MACE-MPA-0 (machine-learned potential) gives TiV3 (space group P4/mmm, #123) a lowest optical phonon at the zone centre (negative if imaginary) of 72.88 cm⁻¹.
PBEsol gives CdLaMg2P3 (space group P63/mmc, #194) a bulk modulus of 65 GPa.
PBEsol predicts that O3P2Zr3 (space group Cmcm, #63) has a volume of 17.1 Å³/atom.
r2SCAN+D3(BJ) gives TiP2O6F2 (space group P-3m1) (-0.75% biaxial strain in the (0001) plane) (remark: without LO-TO splitting) a top optical phonon of 1188 cm-1.
HSE06 predicts that Ba2HfSe4 (space group I4/mmm, #139) ((001) in-plane biaxial strain of +0.5%) (remark: without LO-TO splitting) has a top optical phonon of 225 cm-1.
When unstrained PtTi3 (Pm-3n) is measured, the volume is 15.91 Å³/atom (diffraction). HSE06 predicts that Cr3Si-type PtTi3 ((111) in-plane biaxial strain of +1%) has a volume of 15.8 Å³/atom.
PBEsol gives Pb3Si3Sn2 (space group Amm2, #38) an energy of formation of 0.34 eV/atom.
PBEsol predicts that IrO2 (space group P42/mnm, #136) (uniaxial strain ε = +1% along [110]) has a density of states within about 0.2 eV of the Fermi level of 0.481 states/eV per atom, a Drude plasma energy (mean over directions) of 3.906 eV, a resistivity times mean free path, ρλ (mean over directions) of 11.99 10⁻¹⁶ Ω m², an energy relative to the unstrained cell of 1.517 meV/atom and a uniaxial stress, positive in tension of 4.496 GPa.
LDA predicts that MoN2Zn (space group P63/mmc, #194) has a calculated smallest direct gap of 1.515 eV.
PET-OMAD-S (machine-learned potential) predicts that HgPd3 (space group I4/mmm, #139) (remark: without LO-TO splitting) has a top optical phonon of 196 cm-1.
r2SCAN gives BiNbO4 (space group Cmc21, #36) a lowest optical phonon at the zone centre (negative if imaginary) of -114.7 cm⁻¹, a mean electronic relative permittivity of 5.902 and a long-wavelength refractive index (mean over directions) of 2.429.
As measured, unstrained N2SiSr (P21/c) has a band gap of 4.2 eV (powder, diffuse reflectance). PBEsol predicts that N2SiSr (space group Cmce, #64) (lattice parameters set to BaSiN2 values) has a calculated smallest direct gap of 2.315 eV.
MACE-MPA-0 (machine-learned potential) gives La4NiPt3Si4 (space group C2, #5) (pressurized to 1.5 GPa) a lowest optical phonon at the zone centre (negative if imaginary) of 59.51 cm⁻¹.
PBEsol gives Ba4GeP (space group P4/mmm, #123) (+5.4% [110]/[001] shear strain) (remark: without LO-TO splitting) a top optical phonon of 191 cm-1.
r2SCAN gives SrSnO3 (space group C2/m) a mean distance from the Sn site to its 6 nearest neighbours of 2.092 Å.
HSE06 gives Ca2In4OS7 (space group R3m, #160) a calculated band gap of 2.18 eV.